SevenNet-0 (machine-learned potential) run on L10 CoNi in P4/mmm, no. 123 finished: volume = 10.8 Å³/atom
DFT-r2SCAN run on MoN in P6_3/mmc, no. 194, V_N⁰ center, 32-site supercell, μ_N at the N-rich limit finished: formation energy = 1.57 eV
PET-OMat-S (machine-learned potential) run on NbMoS4 in P-3m1, no. 164, S_Mo⁰ center, relative to the pure elements, supercell of 36 atoms (remark: doubtful: it includes the strain energy of another functional's geometry) finished: formation energy = 6.18 eV
PET-OMat-S+D3(BJ) (machine-learned potential) run on W3MoSe5STe2 in Pm, no. 6 finished: volume = 20.9 Å³/atom
DFT-HSE06 run on ZrTiO4 in I-4m2, no. 119 finished: calculated band gap = 3.76 eV [observed: ZrTiO4 (alloy, Pbcn): band gap 3.65 eV (diffuse reflectance at room temperature)]
revPBE run on Li2GeWO6 in R-3, no. 148, (11-20) face, 7.6 Å slab finished: electron affinity = 5.16 eV
DFT-PBE run on Heusler FeCo2In, (110) face, 6.2 Å slab finished: magnetic moment = 1.32 μB/atom
PBE+D3(BJ) run on HfSeTe in P3m1, no. 156 finished: lattice constant a = 3.793 Å, lattice constant c = 6.364 Å, density = 8.064 g/cm³, mean distance to the nearest neighbour = 2.734 Å, mean spacing of the layers = 6.364 Å
DFT-HSE06 run on Ta2Mo2S5Se3 in Pm finished: calculated band gap = 0.00 eV
DFT-PBE run on HfZrO4 in P2_1/m, no. 11, (010) face, 5.4 Å slab (remark: doubtful: the cell's symmetry or starting geometry may have kept it from a lower structure) finished: electron affinity = 2.25 eV
DFT-PBE run on hexagonal LiI, (10-10) face, 15.8 Å slab finished: electron affinity = 2.20 eV [observed: LiI (Fm-3m): electron affinity 1.4 eV]
PET-MAD-S 1.6 (machine-learned potential) run on Pt2Ge in P31m, no. 157, V_Ge⁰ center (site 1 of 2), 27-site supercell, μ_Pt at the Pt-rich limit finished: formation energy = 0.55 eV
DFT-PBE run on BaSrPd4As4 in C2/m finished: density of states within about 0.4 eV of the Fermi level = 0.462 states/eV per atom
DFT-PBEsol run on Ga5AlP3As3 in P1, no. 1, Ge_As center (next to 4 Ga), substituted fraction x = 1/9 finished: substitution energy = 1.30 eV
DFT-PBEsol run on Mo2Se2TeS, two-dimensional structure (remark: doubtful: it includes the strain energy of another functional's geometry) finished: formation energy = -0.52 eV/atom
DFT-r2SCAN run on rosiaite-type PbSb2O6, V_O⁰ center, 27 atoms per supercell finished: calculated widest gap near the Fermi level = 1.840 eV, calculated gap between filled and empty levels = 1.840 eV [observed: undoped PbSb2O6 (P-31m): band gap 3.54 eV (powder, UV-vis diffuse reflectance)]
PBE0@PBE run on cubic CdTe, (110) face, 6.9 Å slab finished: calculated smallest direct gap = 2.942 eV [observed: bulk CdTe (F-43m): band gap 1.45 eV (bulk)]
HSE06@PBE run on Zn3Al2Si3N8 in Pm finished: calculated band gap = 3.51 eV
PET-MAD-S 1.6 (machine-learned potential) run on TiMo in Cmmm, (100) surface, 7.9 Å film finished: surface energy = 2.70 J/m2
PBE+D3(BJ) run on BiSbSeTe2 in R3m, no. 160 (remark: without LO-TO splitting) finished: highest zone-center phonon = 170 cm-1
MACE-MPA-0 (machine-learned potential) run on NbMoSe4 in P-6m2, no. 187, Ta_Mo center, substituted fraction x = 1/4 (remark: doubtful: it includes the strain energy of another functional's geometry) finished: substitution energy = -0.38 eV
DFT-PBE run on Ti3InO6 in R3, no. 146 finished: formation energy = -2.47 eV/atom
DFT-PBE run on Be5Zr in P6/mmm finished: density of states within about 0.4 eV of the Fermi level = 0.252 states/eV per atom, shear modulus (Hill average) = 114.2 GPa, Young's modulus (Hill average) = 263.6 GPa, elastic constant C11 = 248.1 GPa, elastic constant C12 = 81.91 GPa, elastic constant C13 = 53.20 GPa
DFT-r2SCAN run on Pt4GeSi3 in Pm, no. 6, Sb_Si center (site 2 of 3), substituted fraction x = 1/12 finished: density of states within about 0.4 eV of the Fermi level = 0.255 states/eV per atom